Crystal  Space group  Case  Functional  Remark  Valence band maximum below the vacuum level [eV]  experiment
Mg₂SnBr₆  -  neutral Mg vacancy defect (Vac_Mg) in a sheet, 27 atoms/cell  PBE  -  6.40  -
InBP₂(11-20)  P3m1  t_film = 7.3 Å  PBE  -  4.84  -
ordered Mg₀.₅Cd₀.₅S(11-20)  P3m1  t_film = 12.2 Å  PBE+D3  -  6.21  -
ordered Ga₀.₂Al₀.₈As(100)  Imm2  t_film = 8.1 Å  RPBE  -  5.12  -
Na₃PN₂O₆(010)  Imm2  t_film = 10.5 Å  PBEsol  -  5.29  -
PtPBr  P3m1  sheet, number of layers: 2  PBE+D3(BJ)  doubtful  5.18  -
zinc-blende cadmium sulfide(110)  F-43m  t_film = 4.2 Å  rSCAN  -  6.31  CdS (phase not stated): ionisation energy = 6.7 eV (single crystal, (110) face, 1x1 surface)
ordered Bi₂S₁.₅Se₁.₅  C2/m  sheet, number of layers: 2  HSE06@PBE  -  5.96  -
In₃Al₃SbP₂As₃(10-10)  P31m  t_film = 12.4 Å  PBEsol  -  5.11  -
NaH  Fm-3m  (001) surface, 7.2 Å film  HSE06@PBE  -  4.88  -
thallium indium disulfide-II(11-20)  -  t_film = 7.7 Å  HSE06@PBE  -  5.99  -
BSbO₄(110)  I4₁/amd  t_film = 6.7 Å  HSE06@PBE  -  9.44  -
zinc-blende cadmium telluride(110)  F-43m  t_film = 11.3 Å  HSE06@PBE  -  5.60  ionisation energy = 5.78 eV ((110) face)
β-tin nitride(0001)  P6₃/m  t_film = 6.9 Å  PBEsol  -  5.26  Sn3N4 (Fd-3m): ionisation energy = 5.9 eV (film)
lithium thiophosphate (Li₃PS₄)  I-42m  (100)-oriented surface, t_film = 11.1 Å  r2SCAN  -  5.96  -
BaH2  Pnma  (001) surface, 7.8 Å film  PBEsol  -  3.68  -
ordered Sc₀.₈In₀.₂N(100)  C2/m  t_film = 13.8 Å  r2SCAN  -  3.34  -
MgMnZn₂Cl₈  -  sheet  r2SCAN  -  6.90  -
theta-alumina(100)  -  t_film = 11.6 Å  LDA  -  7.16  -
zinc-blende gallium nitride(110)  F-43m  t_film = 7.9 Å  MS2  -  5.89  GaN (P63mc): ionisation energy = 7.5 eV (p-type; sum of electron affinity and band gap)
epsilon-molybdenum trioxide  -  sheet, number of layers: 2  rev-vdW-DF2  -  8.68  MoO3 (Pnma): ionisation energy = 9.5 eV
ordered In₀.₅Ga₀.₅Te  Pm  sheet, number of layers: 2  HSE06  -  5.27  -
lithium zinc germanate (Li₂ZnGeO₄)  C2/m  (010)-oriented surface, t_film = 7.3 Å  PBE+D3  -  5.77  -
TeO2  P43212  (001) surface, 5.6 Å film  PBEsol  -  5.92  -